First-principles data

| formula | space group | case | method | remark | result | experiment |
|---|---|---|---|---|---|---|
| Ga2Al2N3As | Pm | +2% uniaxial strain along [100] | GGA-PBEsol | - | a-axis lattice constant 5.588 angstrom; lattice constant b 3.323 angstrom; c 5.823 angstrom; D_calc 4.767 g/cm³; mean distance to the closest neighbouring atom 1.989 angstrom; shortest bond length from Al to its first coordination sphere 1.851 angstrom | - |
| Ag3CuNi2Sn2 | P-4m2 | (001) plane strained biaxially by +1.6% | SevenNet-0 (machine-learned potential) | - | elastic strain energy 1.325 meV/atom; mean in-plane stress (negative in compression) 0.760 GPa | - |
| SrGa2Al2 | C2/m | - | r²SCAN+rVV10 | doubtful: it includes the strain energy of another functional's geometry | heat of formation -0.37 eV/atom | - |
| HfVN2 | P-6m2 | - | SevenNet-0 (machine-learned potential) | - | single-crystal elastic constant C44 60.14 GPa; VRH Poisson's ratio 0.350; longitudinal sound speed in the polycrystalline material 5.934 km/s; v_t (polycrystal) 2.849 km/s; elastic-constant Debye temperature T_D 439.0 K | - |
| tetragonal PbTiO3 | - | - | PET-MAD-S 1.6 (machine-learned potential) | - | mean atomic volume 13.1 Å³ per atom | volume 12.67 Å³/atom (158 K, diffraction) |
| Hg2SO4 | P2/c | -2% biaxial strain in the (001) plane | vdW-DF2 | - | mean atomic volume 17.8 Å³ per atom | unstrained Hg2SO4 (P2/c): volume 16.61 Å³/atom (diffraction) |
| Mo2SSe3 | P3m1 | (0001) plane strained biaxially by +0.75% | PBE+D3(BJ) | doubtful | mean clamped-ion dielectric constant 14.17; direction-averaged n(0) 3.764 | - |
| rock-salt AgCl | Fm-3m | (001) biaxial strain, ε_∥ = +1%, ε_⊥ = 0 | GGA-PBEsol | - | calculated E_gap 0.69 eV | unstrained AgCl (face-centred cubic, Fm-3m): band gap 3.3 eV |
| InGa5N6 | P3m1 | (0001) biaxial strain, ε_∥ = +3%, ε_⊥ = 0 | HSE06@PBE | - | calculated E_gap 1.76 eV | - |
| Ti2CN | Pmmn | uniaxially strained by -0.8% along [100] | GGA-PBEsol | - | density of states within about 0.2 eV of the Fermi energy 0.283 states/eV per atom; elastic strain energy 0.982 meV/atom; stress along the uniaxial loading direction (positive for tension) -3.992 GPa | - |
| V2TaMoS8 | P-6m2 | +2.25% biaxial strain in the (0001) plane, other dimensions held | PBE+D3(BJ) | - | magnetic moment per atom 0.16 μ_B/atom | - |
| W2VSi3 | Cm | - | GGA-PBEsol | - | heat of formation -0.31 eV/atom | - |
| Hf2ZrTiO8 | I-42m | uniaxially strained by +0.8% along [100] | GLLB-SC | doubtful | directional harmonic mean hole mass ⟨1/m_h*⟩⁻¹ 2.139 m₀ | - |
| MoIrCoNi | Pmmm | - | GGA-PBE | - | mean atomic volume 12.8 Å³ per atom | - |
| In3AlSb2P2 | Amm2 | - | PET-OMat-S+D3(BJ) (machine-learned potential) | - | B_0 54 GPa | - |
| PtSSe | P-3m1 | - | PBE+D3(BJ) | - | D_calc 9.209 g/cm³; mean distance to the closest neighbouring atom 2.461 angstrom; a-axis lattice constant 3.673 angstrom; c 9.448 angstrom; Pt-site bond length averaged over the 6 nearest neighbours 2.461 angstrom | - |
| GeSi4C7 | P-6 | - | GFN1-xTB (tight binding) | doubtful: it relaxed to a cell whose proportions differ from the given one's by over 8% | electron effective mass m* 0.34 m₀ | - |
| Ca2Ni21B6 | Fm-3m | - | GGA-PBE | - | mean atomic volume 10.4 Å³ per atom | - |
| Hg2Be5S6Te | R3m | - | PET-OMat-S (machine-learned potential) | - | shear modulus (VRH average) 32.65 GPa; E_VRH 84.16 GPa; single-crystal elastic constant C11 103.0 GPa; single-crystal elastic constant C12 38.25 GPa; single-crystal elastic constant C13 41.13 GPa; single-crystal elastic constant C33 164.8 GPa | - |
| Na3Hg | I4/mmm | - | GGA-PBEsol | - | D_calc 4.091 g/cm³; mean distance to the closest neighbouring atom 3.288 angstrom; a-axis lattice constant 5.372 angstrom; c 7.583 angstrom; Na-site bond length averaged over the 12 nearest neighbours 3.457 angstrom | Na3Hg (α, Na3As type, P63/mmc): density 3.56 g/cm³ (307 K, X-ray density from lattice parameters) |
| SnTe2 | Fd-3m | +1.5% biaxial strain in the (001) plane | AM05 | - | density of states within about 0.4 eV of the Fermi energy 0.623 states/eV per atom | - |
| CoNi3W8 | Pm-3m | - | GGA-PBE | - | mean atomic volume 16.1 Å³ per atom | - |
| Ga5Te3S2 | I4/mmm | at p = 4 GPa | PBE+D3(BJ) | - | density of states within about 0.2 eV of the Fermi energy 0.333 states/eV per atom | - |
| TiS2 | P-3m1 | +1.5% biaxial strain in the (0001) plane | LDA | - | mean Fermi velocity ⟨v_F⟩ 3.372 10⁵ m/s; elastic strain energy 4.238 meV/atom; mean in-plane stress (negative in compression) 2.613 GPa | - |